Computed values

| formula | space group | system | experimental value | method | remark | result |
|---|---|---|---|---|---|---|
| ZrSc₂CaO₆ | R3, No. 146 | +3.6% shear strain between [11-20] and [0001] | - | DFT (PBEsol) | - | minimum optical phonon frequency ω_min at the Γ point (imaginary modes negative) 170.1 cm^-1; ε∞ (isotropic average) 4.559; n_avg (long-wavelength limit, mean over directions) 2.135 |
| Mg₄RbSb₃ | P4/mmm, No. 123 | at 2 GPa | - | vdW-DF2 | without LO-TO splitting | ω_max(Γ) 273 cm^-1 |
| In3Pb | Pm-3m | - | - | PET-OMat-S (machine-learned potential) | - | volume per atom 28.9 Å^3/atom |
| Cs2KRbSe2 | P-4m2 | - | - | AM05 | - | computed band gap 1.86 eV |
| Pb₂Sb₂O₇ | C2/m, No. 12 | - | - | DFT (r2SCAN) | - | formation energy -1.30 eV/atom |
| Al₂In₂P₃As | R3m, No. 160 | - | - | MACE-MPA-0 (machine-learned potential) | - | formation energy -0.37 eV/atom |
| PbInScCl₆ | P312, No. 149 | - | - | DFT (PBEsol) | - | formation energy -1.55 eV/atom |
| HfSrO₃ | Cmcm, No. 63 | - | HfSrO3 (monoclinic): formation enthalpy = -1827 kJ/mol | DFT (LDA) | doubtful: it includes the strain energy of another functional's geometry | formation energy -3.62 eV/atom |
| Mg₂STe | P3m1, No. 156 | at 1 GPa | - | DFT (r2SCAN) | - | minimum optical phonon frequency ω_min at the Γ point (imaginary modes negative) 65.00 cm^-1; average κL at 300 K 12.13 W/(m K); κ_lat ⊥ c at 300 K 13.24 W/(m K); c-axis phonon thermal conductivity κph at T = 300 K 9.909 W/(m K); isotropic average of the lattice thermal conductivity tensor at 300 K in the absence of isotopic disorder 12.79 W/(m K) |
| Rb₄SeTe | R-3m, No. 166 | -3.6% biaxial strain in the (11-20) plane | - | r2SCAN+D4 | - | low-frequency dielectric constant 5.5 |
| InAuZr | P-6m2, No. 187 | - | - | hybrid DFT (HSE06) | - | bulk modulus 122 GPa |
| Ca₂PF | Pmmn, No. 59 | - | - | DFT (PBEsol) | doubtful | low-frequency dielectric constant 14.8 |
| Pd9AlIn2 | Immm | - | - | vdW-DF-cx | doubtful: it includes the strain energy of another functional's geometry | mixing enthalpy with respect to I4/mmm Pd₃In and I4/mmm Pd₃Al 0.665 meV per atom |
| gamma-GaSe | R3m | +4.5% shear strain between [11-20] and [1-100] | unstrained GaSe (R3m): band gap = 2.0 eV | GW (G0W0 from r2SCAN) | - | computed minimum direct band gap 2.259 eV |
| NiPdAg4 | Pmmm | - | - | SevenNet-0 (machine-learned potential) | without LO-TO splitting | ω_max(Γ) 186 cm^-1 |
| GaPtZr | P6₃/mmc, No. 194 | - | - | DFT (LDA) | without LO-TO splitting | ω_max(Γ) 269 cm^-1 |